Simulation summary

We ran LDA on a sheet of Ga2S3 and found that its computed minimum direct band gap is 0.728 eV.
We ran r2SCAN on cubic SrVO3 (remark: doubtful) and found that its total magnetic moment per atom is 0.20 μB/atom.
When LaBiAl2O6 (lanthanum bismuth aluminum oxide) (P4_2/mcm, #132) is calculated with PBE+D3(BJ) (remark: doubtful: it includes the strain energy of another functional's geometry), the formation energy is -2.69 eV/atom.
When AlCu (Pm-3m) is calculated with r2SCAN, the formation energy is -0.17 eV/atom. When AlCu (C2/m) is measured, the formation enthalpy is -9.8 kcal/mol, or -0.212 eV/atom (298 K).
When lithium nickel oxide (LiNiO2) (P4/mmm, #123) (under biaxial strain of +1.5% in the (110) plane) is calculated with PBE, the mean atomic volume is 8.2 Å3/atom.
We ran r2SCAN on ScTlS2 (scandium thallium sulfide) (P6_3/mmc, #194) (under +5.4% shear between [0001] and [1-100]) and found that its me* is 0.95 mₑ.
When delafossite CuRhO2 ([1-100] axis strained uniaxially by +0.8%) is calculated with PET-OMAD-S (machine-learned potential), the E_strain is 0.280 meV per atom and the uniaxial stress σ (positive in tension) is 0.962 GPa.
When Pb2BiTaO6 (lead bismuth tantalum oxide) (Pmm2, #25) is calculated with rev-vdW-DF2, the formation energy is -1.85 eV/atom.
We ran PBE on Sn3Ge3Pb4 (Imm2, #44) and found that its elastic-constant Debye temperature TD is 157.2 K.
When Zr3Si3N8 (C2) is calculated with GLLB-SC (remark: doubtful), the directional harmonic mean hole mass ⟨1/mh*⟩⁻¹ is 1.815 mₑ.
We ran PW91 on CaPbTi2S6 (calcium lead titanium sulfide) (P4/mmm, #123) and found that its density of states within about 0.2 eV of the Fermi energy is 0.300 states/eV per atom.
When BiSi2NbO8 (I-4m2, #119) ([001] axis strained uniaxially by +2.25%) is calculated with r2SCAN, the me* is 1.63 mₑ.
When AlGaB2N4 (Amm2, #38) ([001] axis strained uniaxially by -2%) is calculated with PBEsol, the mean atomic volume is 8.1 Å3/atom.
When PTaO4 (Cmmm, #65) ([010] axis strained uniaxially by +2%) is calculated with PET-OMAD-S (machine-learned potential), the E_strain is 7.603 meV per atom and the uniaxial stress σ (positive in tension) is 12.63 GPa.
We ran PBE+U on SrYFe4O7 (strontium yttrium iron oxide) (C2, #5) and found that its total magnetic moment per atom is 0.00 μB/atom.
When CdHgTe2 (cadmium mercury telluride) (P3m1, #156) (-3% [11-20] uniaxial strain, lateral dimensions fixed) is calculated with PET-OMAD-S (machine-learned potential) (remark: without LO-TO splitting), the ω_max(Γ) is 153 cm-1.
When NaLiH2 (sodium lithium hydride) (P4/mmm, #123) (under biaxial strain of +1% in the (001) plane) is calculated with PBE+D3(BJ), the computed energy band gap is 3.71 eV.
We ran GW (G₀W₀@PBE) on Cu2GaAlO4 (copper gallium aluminum oxide) (P-3m1, #164) ((0001) plane strained biaxially by +3%, remaining dimensions unchanged) and found that its computed energy band gap is 2.17 eV. Experiment gives unstrained CuAl0.5Ga0.5O2 (alloy, R-3m) a band gap of 2.84 eV (optical absorption).
When In2AlN3 (indium aluminum nitride) (P3m1, #156) (under biaxial strain of -1% in the (0001) plane) is calculated with PBEsol+D3, the directional harmonic mean hole mass ⟨1/mh*⟩⁻¹ is 0.234 mₑ, the E_strain is 2.338 meV per atom and the mean in-plane stress σ∥ (positive = tensile) is -2.776 GPa.
We ran PBEsol on sodium metasilicate (Na2SiO3) (Cmc2_1, #36) (under biaxial strain of -1.2% in the (010) plane) (remark: doubtful) and found that its directional harmonic mean hole mass ⟨1/mh*⟩⁻¹ is 3.157 mₑ.
We ran MACE-MPA-0 (machine-learned potential) on SmMn2Si2 (samarium manganese silicide) (I4/mmm, #139) (under biaxial strain of -2% in the (001) plane) (remark: without LO-TO splitting) and found that its ω_max(Γ) is 354 cm-1.
We ran MACE-MPA-0 (machine-learned potential) on Sn3SiGe4 (Cm) (-0.5% biaxial strain in the (001) plane) and found that its E_strain is 0.346 meV per atom and its mean in-plane stress σ∥ (positive = tensile) is -0.411 GPa.
When monoclinic zirconia is calculated with CHGNet 0.3.0 (machine-learned potential), the mean atomic volume is 12.3 Å3/atom. In experiments on it, the volume is 11.70 Å³/atom (diffraction).
When AlI3O9 (P6_3, #173) is calculated with WC (remark: doubtful: it includes the strain energy of another functional's geometry), the formation energy is -0.77 eV/atom.